Computed values

In the lab, MgZn3O4 (alloy, P63mc) shows a band gap of 3.83 eV (film, optical absorption). According to DFT-HSE06, the MgZn3O4 (100) surface (I4/mmm) (6.4 Å film) has a calculated energy gap of 2.64 eV.

At the DFT-PBEsol level, the Co2NiCu (11-20) surface (P3m1) (4.9 Å film) shows an E_vac − EF of 4.56 eV.

At the PBEsol+SOC level, the TaCoNi (100) surface (I4mm) (4.7 Å film) shows a surface energy per unit area of 3.11 J m⁻².

According to DFT-r2SCAN, the PdCu4 (010) surface (C2/m) (7.3 Å film) has a density of states within about 0.2 eV of the Fermi energy of 0.309 states/eV per atom.

At the PBEsol+D3(BJ) level, a neutral O vacancy (VO) (5-fold site) in C2BiO3 (C2/m) (36-atom cell, from the pure elements) (remark: doubtful: it includes the strain energy of another functional's geometry) shows a formation enthalpy of 3.53 eV.

At the DFT (LDA) level, Ti5NbIr6 (Immm) shows a density of states within about 0.4 eV of the Fermi energy of 0.619 states/eV per atom.

At the TASK level, Ba2VN3 (Cmce) shows a calculated widest band gap in the vicinity of the Fermi level of 2.147 eV and a calculated highest occupied to lowest unoccupied eigenvalue gap of 2.147 eV.

According to DFT-HSE06, Cd substituting for Ag (CdAg) in AgCuIn2Te4 (I-42m) (1 in 4) has a calculated widest band gap in the vicinity of the Fermi level of 0.576 eV and a calculated highest occupied to lowest unoccupied eigenvalue gap of 0.000 eV.

According to DFT-PBEsol, BaHCl2 (P2/m) (remark: doubtful) has a me* of 0.64 m0.

According to DFT-PBEsol, a neutral Pt antisite on the Pd site (PtPd) in PtPdAgGa (P4mm) (32-atom cell, from the pure elements) has a formation enthalpy of 0.10 eV.

According to SG4, a neutral Se vacancy (VSe) in Pd7AgSe2 (I4/mmm) (30-atom cell, from the pure elements) (remark: doubtful: it includes the strain energy of another functional's geometry) has a formation enthalpy of 2.23 eV.

According to PET-OMAD-S (machine-learned potential), the AgSbS2 (100) surface (Pnma) (15.4 Å film) has a surface energy per unit area of 0.33 J m⁻².

According to HISS, the (010) surface of Y4AlCl5 (C2/m) (5.6 Å film) (remark: doubtful: it includes the strain energy of another functional's geometry) has a surface energy per unit area of 0.71 J m⁻².

At the vdW-DF-cx level, the (100) surface of Ir5Pt (Cmmm) (5.8 Å film) (remark: doubtful: it includes the strain energy of another functional's geometry) shows a surface energy per unit area of 3.52 J m⁻².

According to DFT-HSE06, the CsBC2F8 (010) surface (P2_1/m) (3.8 Å film) has an average nearest-neighbor distance of 1.515 angstrom, a separation of the film's two opposite outermost atomic planes of 2.291 angstrom and a minimum distance between any two atoms of 1.351 angstrom.

According to DFT-PBEsol, the (110) surface of NbCoNiAl (F-43m) (6.3 Å film) has a surface energy per unit area of 2.10 J m⁻².

At the r2SCAN+D3(BJ) level, SnSTe (Pmc21) shows a ΔEf of -0.32 eV atom⁻¹.

According to DFT-r2SCAN, MgIn3Ga2O8 (Imm2) has a density of states within about 0.4 eV of the Fermi energy of 0.093 states/eV per atom and an enthalpy of mixing ΔH_mix from the F-43m end members MgGa5O8 and MgIn5O8 of 18.26 meV/atom.

According to DFT-PBEsol, a (100) surface slab of Ti2Pt2In (about 7 Å thick (on the ordered crystal's own axes), with Cu for the outermost Pt) has a calculated energy gap of 0.00 eV.

According to r2SCAN+SOC, HfIr8 (I4/mmm) has a density of states within about 0.2 eV of the Fermi energy of 1.053 states/eV per atom.

According to vdW-DF-cx, WCr5 (C2/m) has a calculated energy gap of 0.00 eV.

According to PET-OMat-S (machine-learned potential), vanadium substituting for Cd (site 1 of 3) in Mg3Cd3Se2Te4 (P3m1) (1 in 9) has a ΔE_sub of 1.24 eV.

At the DFT-r2SCAN level, a (100) surface slab of Co3Pt2Ni4 (about 11 Å thick (on the ordered crystal's own axes), with Ru for the outermost Ni) shows a magnetic moment of 1.23 Bohr magnetons per atom.

At the rMS-RPBEl level, a (100) surface slab of Ag5Al3 (about 9 Å thick ({103} on the underlying tetragonal axes), with Cu for the outermost Ag) shows a calculated energy gap of 0.00 eV.

According to DFT-PBEsol, a neutral Ba interstitial in BaLa2O4 (Cmcm) (28-atom cell, from the pure elements) has a formation enthalpy of 4.62 eV.

According to r2SCAN+D3(BJ), a 2D sheet of NbSeSI2 (P-1) (2 layers) has a me* of 0.96 m0.

At the SCAN+rVV10 level, Al4Zr4TeSe3 (I4mm) (remark: doubtful: it includes the strain energy of another functional's geometry) shows a ΔEf of -0.37 eV atom⁻¹.

According to DFT-HSE06, a neutral S vacancy (next to 1 Ag, 2 In and 1 Mg) in Mg2AgInS4 (Cm) (32-atom cell) has a calculated widest band gap in the vicinity of the Fermi level of 1.164 eV and a calculated highest occupied to lowest unoccupied eigenvalue gap of 1.164 eV.

When Fe (Im-3m) is measured, the mean surface energy is 2.17 J/m². At the DFT-HSE06 level, the α-Fe (110) surface (11.8 Å film) (remark: doubtful: it includes the strain energy of another functional's geometry) shows a surface energy per unit area of 2.19 J m⁻².

At the DFT-PBEsol level, the Co3NiCu3 (11-20) surface (R3m) (4.9 Å film) shows a surface energy per unit area of 2.43 J m⁻².

According to DFT-HSE06, the La3Al2Sn2 (010) surface (Immm) (11.4 Å film) has an E_vac − EF of 3.48 eV.

According to DFT-HSE06, the (001) surface of CaSe2O5 (C2/c) (5.4 Å film) has an EA of 2.02 eV.